1. CaMn9Si2 (I41/amd): DFT (PBE) maximum site-projected spin moment 2.290 μB
2. Gd₂NiAsP (P6₃/mmc, No. 194): PBE+U net magnetization 2.85 μB per atom
3. RuTiAl2 (Fm-3m), on the lattice of RuNiAl2: DFT (PBEsol) maximum site-projected spin moment 0.351 μB, Drude plasma energy ħω_p averaged over directions 4.786 eV, (ρλ)_avg over directions 8.670 10⁻¹⁶ Ω m²
4. monoclinic HfO₂ (P2₁/c, No. 14), (010) biaxial strain, ε = -1.5%: WC conduction-band effective mass 1.16 m₀
5. Ge₂STe (Cm, No. 8), -2.4% uniaxial strain parallel to [100]: DFT (PBEsol) elastic strain energy 2.258 meV/atom, σ (uniaxial, tension positive) -1.301 GPa
6. Cs₆Se₂ICl (P6̄m2, No. 187): RPBE (remark: doubtful: it includes the strain energy of another functional's geometry) ΔEf -1.16 eV per atom
7. Sn₂Te₂SeS (Pm, No. 6): DFT (PBE) calculated density 5.349 g/cm³, ⟨dNN⟩ 2.780 Å, lattice parameter along the a axis 6.849 Å, cell parameter along the b axis 3.942 Å, β (conventional cell) 90.11 deg, avg. NN distance at the Sn site (6 neighbors) 2.838 Å
8. InAl₂N₃ (Cmc2₁, No. 36): DFT (PBE) calculated band gap 2.27 eV
9. GaCu₂Zn (P4/mmm, No. 123), at the lattice parameters of NiCu₂Zn: SevenNet-l3i5 (machine-learned potential) (remark: without LO-TO splitting) maximum zone-center phonon frequency (no LO-TO splitting) 262 cm-1
10. In3GaS6 (R3), -1.5% biaxial strain in the (0001) plane: r2SCAN meta-GGA calculated lowest direct bandgap 1.193 eV
11. HfZrSn₂Se₈, nanosheet, at the lattice parameters of HfZrSn₂S₈: r2SCAN meta-GGA conduction-band effective mass 0.49 m₀
12. AlGaNP (Pm, No. 6), sheared by +0.75% between the [001] and [100] axes: DFT (PBE) elastic strain energy 0.139 meV/atom, shear stress 0.386 GPa
13. tetragonal SrTiO₃, (001) biaxial strain, ε = -3%: AM05+U conduction-band effective mass 0.74 m₀; vs experiment: unstrained SrTiO3 (I4/mcm): electron mass 1.5 m_e (single crystal, quantum oscillations)
14. In5GaAs2P4 (P1): MACE-MPA-0+D3(BJ) (machine-learned potential) volume 25.7 Å3/atom
15. AlB5N3P3 (P-6m2): PET-OMat-S (machine-learned potential) (remark: doubtful: it includes the strain energy of another functional's geometry) ΔEf 0.01 eV per atom
16. LuNbO₄ (P4̄m2, No. 115), under an applied pressure of 4 GPa: DFT (PBEsol) (remark: doubtful) conduction-band effective mass 0.57 m₀
17. Zr₄Hf₃N₇ (C2/m, No. 12): DFT (PBEsol) calculated density 10.21 g/cm³, ⟨dNN⟩ 2.242 Å, lattice parameter along the a axis 13.95 Å, cell parameter along the b axis 3.199 Å, length of lattice vector c 7.853 Å, β (conventional cell) 112.1 deg
18. Mn₃Co₂O₅ (R3̄m, No. 166): DFT-LDA density of electronic states g(E) within roughly 0.2 eV on either side of the Fermi level 0.959 states/eV per atom, near-EF spin polarization -24.89 %, maximum site-projected spin moment 4.180 μB
19. LaLuTaNbO₈ (P2, No. 3): MS2 calculated lowest direct bandgap 3.994 eV
20. CoNiB2 (Amm2): DFT (PBEsol) volume 7.7 Å3/atom
21. MgSnO3 (R32), +1.2% uniaxial strain along [11-20]: DFT (PBEsol) elastic strain energy 0.978 meV/atom, σ (uniaxial, tension positive) 2.514 GPa
22. CdGa₂GeN₄ (I4̄, No. 82), (001) biaxial strain, ε = +1.5%: HSE06@PBE calculated lowest direct bandgap 2.013 eV
23. SnO, nanosheet, -1.5% uniaxial strain along the shortest lattice vector: HSE06@PBE calculated band gap 3.95 eV
24. ZrTa₂Nb₃N₆ (C2/m, No. 12), under an applied pressure of 12 GPa: rev-vdW-DF2 density of electronic states g(E) within roughly 0.4 eV on either side of the Fermi level 0.414 states/eV per atom
25. PbSrTi2O6 (P4/mmm), +1.5% shear strain between [110] and [001]: DFT (PBE) calculated band gap 1.89 eV; vs experiment: Pb0.5Sr0.5TiO3 (alloy): optical gap 3.55 eV (film)
26. Sb₂Se₃ (Pnma, No. 62), -4.5% uniaxial strain parallel to [001]: PBE+D3(BJ) volume 26.0 Å3/atom; vs experiment: unstrained Sb2Se3 (Pnma): volume 27.09 Å³/atom (diffraction)
27. W₃TaS₄Se₄ (P3m1, No. 156): GFN1-xTB (tight binding) density of electronic states g(E) within roughly 0.4 eV on either side of the Fermi level 0.280 states/eV per atom
28. Ba₂YNbO₆ (Fm3̄m, No. 225), +1.5% biaxial strain parallel to (110), zero out-of-plane strain: DFT (PBE) calculated band gap 2.91 eV; vs experiment: unstrained Ba2YNbO6 (Fm-3m): band gap 3.8 eV (powder, diffuse reflectance)
29. Bi (I41/amd): r2SCAN meta-GGA density of electronic states g(E) within roughly 0.2 eV on either side of the Fermi level 0.528 states/eV per atom, average Fermi velocity 14.83 10⁵ m/s
30. AlB3N3P (Pmm2), at 1.5 GPa: GW (G0W0 from PBEsol) calculated lowest direct bandgap 2.210 eV
31. 2H-CuInO₂ (P6₃/mmc, No. 194), (0001) biaxial strain, ε = +2.4%: PET-OMAD-S+D3(BJ) (machine-learned potential) (remark: without LO-TO splitting) maximum zone-center phonon frequency (no LO-TO splitting) 717 cm-1; vs experiment: unstrained CuInO2 (3-layer polytype, R-3m): highest zone-centre phonon 678 cm⁻¹ (powder, Raman)
32. AlIn2GaO6 (R3), on the lattice of ScIn2GaO6: DFT (PBE) ⟨dNN⟩ 2.046 Å, avg. NN distance at the Al site (6 neighbors) 2.016 Å